Calculated properties

Calculations on tetragonal BaCaNb2O6 in No. 123 ((110) in-plane biaxial strain of -1.5%) with DFT-PBEsol yield a volume of 12.9 Å³ per atom.
With DFT (r2SCAN), we obtain for orthorhombic Cl4Cr4OTe3 in No. 25 a calculated band gap of 0.00 eV.
With vdW-DF-C09, we obtain for TaMo3S8 in Imm2 (-0.5% uniaxial strain along [010]) a density of states within about 0.4 eV of the Fermi level of 0.229 states/eV per atom.
Calculations on tetragonal Li6SiTe8W in No. 111 with PET-MAD-S 1.6 (machine-learned potential) yield a volume of 36.0 Å³ per atom.
Calculations on monoclinic Nb3Si4Zr in No. 6 with PET-MAD-S 1.6 (machine-learned potential) yield a volume of 15.8 Å³ per atom.
Calculations on MgAgAs-type LuPtSb with DFT-PBE yield a formation energy of -1.16 eV per atom.
Calculations on Li2TaNbO6 in C2 (-2.25% biaxial strain in the (001) plane) with DFT (LDA) yield a lattice constant a of 4.873 Å, a lattice constant b of 9.299 Å, a lattice constant c of 4.948 Å, a density of 5.854 g/cm³, a mean distance to the nearest neighbour of 1.957 Å and a shortest distance from Nb to its first shell of neighbours of 1.932 Å.
With DFT-PBE, we obtain for monoclinic C2HfTa in No. 10 (ordered P4/mmm structure) a density of states within about 0.4 eV of the Fermi level of 0.264 states/eV per atom and an energy relative to the Pm order of 15.24 meV/atom.
Calculations on TaWC2 in P4/mmm (+1.2% biaxial strain in the (100) plane) with DFT (r2SCAN) yield a volume of 10.9 Å³ per atom.
Calculations on Sc2InN3 in Immm (-3% uniaxial strain along [010], other dimensions held) with DFT-PBE (remark: doubtful) yield a hole mass (harmonic mean over directions) of 0.502 m_e and an energy relative to the unstrained cell of 12.13 meV/atom.
With DFT-PBEsol, we obtain for rhombohedral AsGaInSb in No. 160 (uniaxial strain ∥ [11-20]: +1.5%, transverse dimensions constant) a mean distance to the nearest neighbour of 2.555 Å, a shortest distance from Sb to its first shell of neighbours of 2.652 Å and a longest distance from Sb to its first shell of neighbours of 2.831 Å.
Calculations on a sheet of As2Se3 with DFT-PBEsol yield an electron affinity of 3.82 eV.
Calculations on cubic B3InP4 in No. 215 (at the lattice parameters of GaB3P4) with MACE-MPA-0 (machine-learned potential) yield a longitudinal speed of sound in a polycrystal of 7.712 km/s, a transverse speed of sound in a polycrystal of 3.608 km/s and an elastic Debye temperature of 508.4 K.
Calculations on cubic cesium fluoride in No. 225 (at the lattice parameters of TlF) with r²SCAN+rVV10 yield a calculated band gap of 5.55 eV. As measured, unstrained CsF (rock salt, Fm-3m) has a band gap of 9.8 eV (mostly low-temperature values).
With DFT (r2SCAN), we obtain for tetragonal CrFMg3O4 in No. 140 a magnetic moment of 0.00 μB per atom.
With DFT-PBE, we obtain for rhombohedral PbSe2Zn in No. 166 a volume of 24.3 Å³ per atom.
Calculations on Na2TaNbO6 in R-3 with HSE06@PBE yield a calculated smallest direct gap of 4.110 eV.
With DFT (r2SCAN), we obtain for fcc palladium a mean distance to the nearest neighbour of 2.768 Å, a lattice constant a of 3.914 Å and a mean distance from the Pd site to its 12 nearest neighbours of 2.768 Å. When Pd (Fm-3m) is measured, a = 3.89 Å (fcc).
With AM05, we obtain for Hg3Zn5S8 in P3m1 (+3% biaxial strain in the (0001) plane, other dimensions held) an energy relative to the unstrained cell of 16.22 meV/atom and a mean in-plane stress, positive in tension of 3.738 GPa.
With DFT-PBEsol, we obtain for monoclinic CNa4O6Zr in No. 5 ((010) in-plane biaxial strain of +3%) a calculated smallest direct gap of 3.423 eV.
Calculations on monoclinic aluminium phosphate in No. 4 ((010) in-plane biaxial strain of -3%) with DFT-PBE yield a lattice constant a of 4.934 Å, a lattice constant b of 8.517 Å, a lattice constant c of 5.007 Å, a density of 2.211 g/cm³, a mean distance to the nearest neighbour of 1.573 Å and a shortest distance from Al to its first shell of neighbours of 1.742 Å. Experiment gives unstrained AlPO4 (berlinite, P3121) a density of 2.64 g/cm³.
With MACE-MPA-0 (machine-learned potential), we obtain for InGaO3 in R-3 a volume of 11.5 Å³ per atom. In the lab, InGaO3 (P63/mmc) shows a volume of 11.42 Å³/atom (diffraction).
With DFT-PBEsol, we obtain for orthorhombic Fe3RuW2 in No. 40 (under biaxial strain of +1% in the (010) plane, other dimensions fixed) (remark: doubtful) a mean distance to the nearest neighbour of 2.466 Å, a shortest distance from W to its first shell of neighbours of 2.741 Å and a longest distance from W to its first shell of neighbours of 2.949 Å.
With rev-vdW-DF2, we obtain for rhombohedral Bi3SbTe6 in No. 160 a formation energy of -0.20 eV per atom.